1. monoclinic Pt₃PdSi₄ (Pm, no. 6), +1.5% uniaxial strain along [100]: PET-OMAD-S (machine-learned potential) E_strain 1.427 meV atom⁻¹, uniaxial stress (tension positive) 2.041 GPa
2. tetragonal NbNiAl₂ (I4̄m2, no. 119): DFT-PBE (remark: without LO-TO splitting) highest optical phonon frequency at Γ 359 cm^-1
3. tetragonal ordered Si₀.₇₅Sn₀.₂₅ (P4̄m2, no. 115), +1.6% biaxial strain in the (001) plane: DFT-PBE out-of-plane strain ε⊥ for the (001) orientation -1.271 %
4. orthorhombic CuTlAl (Fmmm, no. 69): DFT (LDA) V/N 18.8 Å³ per atom
5. triclinic In₂PO₅ (P1̄, no. 2), -0.5% biaxial strain in the (001) plane: DFT-PBEsol a-axis lattice constant 5.229 Å, b-axis length 6.342 Å, unit cell dimension c 6.840 Å, theoretical density 5.672 g/cm^3, nearest-neighbor distance averaged over all atoms 1.770 Å, smallest first-neighbour distance of oxygen 1.534 Å [experiment: In2PO5 (P-1): a = 5.22, b = 6.322, c = 6.789 Å (crystal structure determination, on the paper's own axes)]
6. MoSSe, 2D slab, +2% biaxial strain in its plane: GFN1-xTB (tight binding) calculated band gap 0.94 eV
7. Bi2YAlO6 (P4/mmm): DFT (r2SCAN) V/N 13.3 Å³ per atom
8. wurtzite GaP (P63mc): PBE+D3 (remark: doubtful: it includes the strain energy of another functional's geometry) formation energy from the elements -0.44 eV/atom [experiment: GaP (zincblende, F-43m): formation enthalpy -100.2 kJ/mol (298 K)]
9. hexagonal CoCuAl₂ (P6̄m2, no. 187): DFT-PBE formation energy from the elements -0.25 eV/atom
10. tetragonal SrPbRu₂O₆ (P4/mmm, no. 123): DFT (LDA) (remark: doubtful) formation energy from the elements -1.87 eV/atom
11. monoclinic CoPd₃Ge₂Si₂ (Pm, no. 6), at 3 GPa: DFT (LDA) V/N 13.9 Å³ per atom
12. rhombohedral ordered Si₀.₆Ge₀.₄ (R3̄m, no. 166): r2SCAN+rVV10 (remark: doubtful: it includes the strain energy of another functional's geometry) formation energy from the elements 0.74 eV/atom